Simulation summary

According to PBEsol, InGa3AlSb5 in No. 160 (-1% biaxial strain in the (0001) plane) has a calculated E_g of 0.00 eV.
According to vdW-DF2, MoVN2 in No. 174 has a heat of formation of -0.69 eV per atom.
According to PET-MAD-S 1.6 (machine-learned potential), strontium orthovanadate in No. 166 (+3% biaxial strain in the (10-10) plane) has a volume per atom of 14.5 Å³ per atom. Experiment gives unstrained Sr3V2O8 (R-3m) a volume of 14.10 Å³/atom (diffraction).
At the PBEsol level, K2Cd2SnTe4 in C2/m shows a heat of formation of -0.60 eV per atom.
At the MACE-MPA-0 (machine-learned potential) level, Ca2OTe in No. 129 shows a volume per atom of 23.1 Å³ per atom.
At the WC level, Cu3In2 in No. 12 (remark: doubtful: it includes the strain energy of another functional's geometry) shows a heat of formation of 0.08 eV per atom.
According to EV93, Cd3ZnSe3Te in No. 6 (remark: doubtful) has a relative permittivity ε_r (electronic contribution, averaged over directions) of 6.533 and a direction-averaged n(0) of 2.556.
According to r²SCAN+D3(BJ)+SOC, LaAg2Al2 in I4/mmm (+2% uniaxial strain along [110]) has a volume per atom of 21.2 Å³ per atom.